DFT results

LDA predicts that Heusler FeCo₂Ge (ε_[111] = +0.8%, uniaxial) has a magnetic moment of 1.30 μB/atom. In the lab, unstrained FeCo2Ge (Fm-3m) shows a saturation moment per atom of 1.498 μB (polycrystal, saturation magnetization).
PBEsol predicts that SrAgBi (I4₁md, #109) (external pressure of 4 GPa) has a volume of 28.1 Å³/atom. When SrAgBi (P63/mmc) at ambient pressure is measured, the volume is 29.10 Å³/atom (diffraction).
LDA predicts that ScCoNi₂B₂ (Cccm, #66) (remark: doubtful: it includes the strain energy of another functional's geometry) has an energy of mixing from ScCo3B2 and ScNi3B2 in the P6/mmm structure of -19.14 meV/atom.
optB88-vdW predicts that La₂Rh₃Ge (R3̄m, #166) (-4.5% biaxial strain parallel to (0001)) has a density of states within about 0.2 eV of the Fermi level of 0.607 states/eV per atom.
PBEsol gives Ag₂HgSnS₃Se (Cm, #8) a formation energy of -0.24 eV/atom.
PBEsol predicts that Sr₂Sb₂O₅ (C2/m, #12) (remark: without LO-TO splitting) has a highest zone-center phonon of 613 cm-1.
r2SCAN gives Ga7P3As3Sb (R3m) (+2.4% uniaxial strain along [0001]) a mean transverse strain of -0.389 %.
r2SCAN predicts that ZnS (P3m1, #156) (-1% biaxial strain parallel to (112̄0)) (remark: without LO-TO splitting) has a highest zone-center phonon of 347 cm-1. As measured, unstrained ZnS (F-43m) has a highest zone-centre phonon of 277 cm⁻¹ (Raman scattering at room temperature).
LDA predicts that chalcopyrite MgSiP₂ has a volume of 20.4 Å³/atom. Experimentally, it has a volume of 20.65 Å³/atom (diffraction).
r2SCAN+SOC gives L12 ZrAl₃ (Pm3̄m, #221) (external pressure of 3 GPa) a computed band gap of 0.00 eV. In experiments on ZrAl3 (tetragonal, I4/mmm) at ambient pressure, the band gap is 0 eV (a metal, no gap).
PET-OMAD-S (machine-learned potential) predicts that Hg₅S₂Se₃ (R3m, #160) (with the lattice vectors of Cd₅S₂Se₃) has a lowest optical phonon at the zone centre (negative if imaginary) of 12.71 cm⁻¹.
PBEsol gives HfTa₂W₃ (P3̄m1, #164) (remark: without LO-TO splitting) a highest zone-center phonon of 189 cm-1.
PBEsol predicts that InBSb2 (P-4m2) (+1.6% uniaxial strain along [001]) has a mean transverse strain of -0.552 %.
r2SCAN50+SOC predicts that InOF (P2₁/c, #14) has a computed band gap of 5.94 eV.
MS-B86bl gives C15 NbCr₂ (Fd3̄m, #227) (ε_[001] = -0.8%, uniaxial) a density of states within about 0.2 eV of the Fermi level of 1.065 states/eV per atom, an energy relative to the unstrained cell of 0.211 meV/atom and a uniaxial stress, positive in tension of -0.592 GPa.
r2SCAN predicts that LiC₂HO₂ (P1̄, #2) (ε_[100] = +3%, uniaxial) has a lowest optical phonon at the zone centre (negative if imaginary) of 109.1 cm⁻¹, a mean electronic relative permittivity of 2.626 and a long-wavelength refractive index (mean over directions) of 1.621.
PBEsol gives InGa₃AlP₅ (R3m, #160) a volume of 21.2 Å³/atom.
revM06 gives KNa₂POS₃ (Cm, #8) (+4.5% biaxial strain parallel to (001)) a computed band gap of 5.82 eV.
revTPSS predicts that Zn₂Si (Fm3̄m, #225) has a density of states within about 0.2 eV of the Fermi level of 0.215 states/eV per atom and a mean Fermi velocity of 9.852 10⁵ m/s.
AM05 predicts that Ga₄BAs₄Sb (R3m, #160) (remark: doubtful: it includes the strain energy of another functional's geometry) has a formation energy of -0.06 eV/atom.
LDA gives löllingite (FeAs₂) (external pressure of 8 GPa) a volume of 13.8 Å³/atom. Experimentally, FeAs2 (Pnnm) at ambient pressure has a volume of 15.23 Å³/atom (diffraction).
rigid-ion Morse (force field) gives Mg2TiO4 (P-3m1) (+4.5% shear strain between [1-100] and [0001]) an energy relative to the unstrained cell of 3.543 meV/atom and a shear stress of 2.169 GPa.
BEEF-vdW predicts that ScTiZn (P4/nmm) has a density of states within about 0.2 eV of the Fermi level of 0.934 states/eV per atom.
PBEsol predicts that SrCdWMoO₈ (I4̄, #82) has a computed band gap of 2.70 eV.